{"compound": "Na2TaNbO6", "space_group": "P4/m", "method": "RPBE", "remark": "doubtful", "hole conductivity effective mass (directional harmonic mean) [m0]": 1.711}
{"compound": "Ag4RbCsI6", "space_group": "Amm2, #38", "system": "+2.4% [010] uniaxial strain, lateral dimensions fixed", "method": "GGA-PBEsol", "hole conductivity effective mass (directional harmonic mean) [m0]": 0.902, "energy difference ΔE with respect to the unstrained lattice [meV per atom]": 1.057, "uniaxial stress (+ tensile, − compressive) [GPa]": 0.374}
{"compound": "Mg2AsBr", "space_group": "R3m", "system": "at 8 GPa", "method": "GW (G₀W₀@PBEsol)", "computed band-gap energy [eV]": 1.04}
{"compound": "HfCo2PdSi4", "space_group": "Pm", "method": "PW91", "remark": "doubtful: it includes the strain energy of another functional's geometry", "heat of formation [eV per atom]": -0.41}
{"compound": "β-sodium bisulphate", "system": "[100]–[010] shear strain: +2.4%", "method": "HSE06@PBE", "computed band-gap energy [eV]": 7.78}
{"compound": "Tl2TeI6", "space_group": "Fm-3m, #225", "method": "r²SCAN", "volume [Å³ per atom]": 42.8, "experimental value": "Tl2TeI6 (P21/c): volume = 40.12 Å³/atom (diffraction)"}
{"compound": "gamma-TaNO", "system": "[001]–[010] shear strain: +0.75%", "method": "GGA-PBE", "average nearest-neighbor distance [Å]": 1.957, "shortest N nearest-neighbour distance [Å]": 1.921, "longest center-to-vertex distance in the N coordination polyhedron [Å]": 2.224}
{"compound": "InScO3", "space_group": "R-3c, #167", "method": "SCAN", "average electron effective mass [m0]": 0.36}
{"compound": "Zr3Hf2C5", "space_group": "R-3m, #166", "method": "PET-OMat-S (machine-learned potential)", "lowest zone-center optical phonon frequency (negative if imaginary) [1/cm]": 94.74}
{"compound": "Pt3La4O10", "space_group": "I4/mmm, #139", "method": "MACE-MPA-0 (machine-learned potential)", "remark": "without LO-TO splitting", "maximum zone-center phonon frequency (no LO-TO splitting) [1/cm]": 583}
{"compound": "La2Ti2O7", "space_group": "Fd-3m", "system": "on the lattice of La2Zr2O7", "method": "HSE", "computed band-gap energy [eV]": 4.03, "experimental value": "unstrained La2Ti2O7 (P21): optical gap = 4.0 eV"}
{"compound": "TaLaPb2O6", "space_group": "C2/m, #12", "method": "GGA-PBE", "computed smallest direct gap [eV]": 1.955}
{"compound": "Mo3NbN4", "space_group": "P-3m1, #164", "method": "PET-MAD-S 1.6 (machine-learned potential)", "volume [Å³ per atom]": 10.2}
{"compound": "CrKCs2O3", "space_group": "P213, #198", "method": "PBE+U", "heat of formation [eV per atom]": -1.70}
{"compound": "AgMnBr2", "space_group": "R3m, #160", "method": "GGA-PBE", "remark": "doubtful: it includes the strain energy of another functional's geometry", "heat of formation [eV per atom]": -0.14}
{"compound": "MoWSe4", "space_group": "P-6m2, #187", "method": "optB88-vdW", "heat of formation [eV per atom]": -0.60}
{"compound": "CuGeO2", "space_group": "P4/nmm, #129", "method": "DFT-LDA", "D(E) averaged from about 0.2 eV below to about 0.2 eV above E_F [states/eV per atom]": 0.270}
{"compound": "VSnS4", "space_group": "P3m1", "system": "-1% biaxial strain in the (0001) plane", "method": "DFT-LDA", "largest local spin magnetic moment μ_spin [μ_B]": 0.978}
{"compound": "gallium(II) selenide", "system": "free-standing 2D crystal, ε_xx = +1.5%, other strain components zero, x ∥ shortest lattice vector", "method": "GLLB-SC", "computed smallest direct gap [eV]": 3.067}
{"compound": "calcium nitride hydride", "space_group": "P-3m1, #164", "system": "[11-20]–[1-100] shear strain: +3%", "method": "GGA-PBE", "remark": "without LO-TO splitting", "maximum zone-center phonon frequency (no LO-TO splitting) [1/cm]": 739}
{"compound": "alpha-cesium lead tribromide", "system": "[110]–[001] shear strain: +5.4%", "method": "PBE+D3", "lowest zone-center optical phonon frequency (negative if imaginary) [1/cm]": 27.57}
{"compound": "Ti4CN3", "space_group": "R-3m, #166", "system": "-1.5% equibiaxial strain in (0001)", "method": "r²SCAN", "D(E) averaged from about 0.2 eV below to about 0.2 eV above E_F [states/eV per atom]": 0.355}
{"compound": "InSbTe3", "system": "sheet", "method": "BLYP", "remark": "doubtful", "IP [eV]": 4.86}
{"compound": "Hf2ZrBa3O9", "space_group": "P4/mmm, #123", "method": "HSE06@PBE", "computed smallest direct gap [eV]": 5.421}